Computed values

monoclinic Re₃NbS₄Se₄ in Pm, no. 6 was studied in LDA, where its ΔE_f equals -0.66 eV per atom.

Within PET-MAD-S 1.6 (machine-learned potential), α-SrSi₂ is found to have a ΔE_f of -0.42 eV per atom. In the lab, SrSi2 (I41/amd) shows a formation enthalpy of -0.4177 eV/atom (298 K, Knudsen effusion mass spectrometry and weight loss).

Within PET-OMat-S (machine-learned potential), orthorhombic NiMnCoFe in Pmmm, no. 47 is found to have a ΔE_f of 0.03 eV per atom.

trigonal ZnS in P3m1, no. 156 was studied in PBEsol, where its ΔE_f equals -0.83 eV per atom. Experimentally, ZnS (zincblende, F-43m) has a formation enthalpy of -206 kJ/mol (298.15 K).